We ran r2SCAN+U+rVV10 on KVCl4 (I41/amd) and found that its m(V) is 1.66 μB. When CuFeCr4S8 (F-43m) is measured, the ordered moment is 3.06 μB (powder, for Fe, neutron diffraction) and the ordered moment is 2.76 μB (for Cr, give or take 0.22, by neutron diffraction). When thiospinel CuFeCr4S8 is calculated with r²SCAN, the m(Cu) is -0.11 μB, the m(Fe) is -3.47 μB and the m(Cr) is 2.70 μB. When Rb3Sc2USe6 (C2/m) is calculated with r2SCAN+rVV10, the m(Sc) is 0.05 μB and the m(U) is 2.62 μB. We ran r²SCAN on SrRuF6 (P-1) and found that its m(Ru) is 1.16 μB. When Ba4UN4 (C2/m) is calculated with r2SCAN+rVV10, the m(U) is 0.05 μB. When Gd3Co2Ge3 (Cmcm) is calculated with r²SCAN, the m(Co) is -1.53 μB. We ran r²SCAN on K2CaRhO4 (P2/m) and found that its m(Rh) is 0.50 μB. When CaNbO3 (R3c) is calculated with r²SCAN, the m(Nb) is 0.09 μB. We ran r2SCAN+U on Cu3Ru4O12 (Im-3) and found that its m(Cu) is -0.52 μB, its m(Ru) is 1.22 μB and its m(O) is 0.16 μB. We ran r2SCAN+rVV10 on CrS2 (R-3m) and found that its m(Cr) is 2.52 μB and its m(S) is -0.17 μB. We ran r2SCAN+rVV10 on CsPuCl14 (C2) and found that its m(Pu) is 3.12 μB. When V3Mn2Al3 (Immm) is calculated with r²SCAN, the m(Mn) is 3.01 μB. We ran r2SCAN+U+rVV10 on Rb2MnFeBr6 (C2/m) and found that its m(Mn) is 4.50 μB and its m(Fe) is -3.59 μB. When MgCdCr4Se8 (F-43m) is calculated with r²SCAN, the m(Cr) is 2.95 μB. When TiFeNi6 (P4/mmm) is calculated with r²SCAN, the m(Ti) is -0.15 μB and the m(Fe) is 3.30 μB. We ran r2SCAN+U on Ba3Np2VO9 (Cc) and found that its m(V) is 1.49 μB. We ran r2SCAN+U on Ba2CaCuSb2F14 (C2/c) and found that its m(Cu) is 0.79 μB. We ran r²SCAN on Y12Ni6Ag (Im-3) and found that its m(Y) is 0.06 μB, its m(Ni) is 0.07 μB and its m(Ag) is 0.18 μB. We ran r²SCAN on Sc6PdSn2 (P-62m) and found that its m(Pd) is 0.08 μB and its m(Sn) is -0.05 μB. We ran r2SCAN+U on Rb2NaNpF6 (C2/m) and found that its m(Np) is 3.43 μB. We ran r2SCAN+U on RbNa2NpCl6 (R3) and found that its m(Np) is 3.71 μB. We ran r2SCAN+U on Li2VF5·H2O (P-1) and found that its m(V) is 1.51 μB. We ran r²SCAN on TiV6Al (Amm2) and found that its m(Ti) is 0.03 μB. When Tl2Mn2TiS6 (C2/m) is calculated with r²SCAN, the m(Mn) is 3.75 μB and the m(Ti) is 0.22 μB. When Ba2Sr (Immm) is calculated with r²SCAN, the m(Ba) is 0.07 μB. When Y2Mn2Ni15 (R-3m) is calculated with r²SCAN, the m(Y) is -0.10 μB and the m(Mn) is 3.66 μB. We ran r²SCAN on Zr6CoGa2 (P-62m) and found that its m(Co) is 0.11 μB. When Y2ScZn2 (Immm) is calculated with r²SCAN, the m(Y) is 0.14 μB and the m(Sc) is 0.22 μB. When Mn3Cr2Ge3O12 garnet is calculated with r2SCAN+U, the m(Mn) is 4.41 μB, the m(Cr) is 2.46 μB and the m(O) is 0.04 μB. We ran r²SCAN on Ta6MnAl (Pm-3) and found that its m(Ta) is -0.19 μB and its m(Mn) is 3.00 μB. We ran r²SCAN on NaEuAlH6 (F-43m) and found that its m(Eu) is 6.76 μB. We ran r²SCAN on TaCo4Au (F-43m) and found that its m(Ta) is -0.50 μB, its m(Co) is 1.77 μB and its m(Au) is -0.04 μB.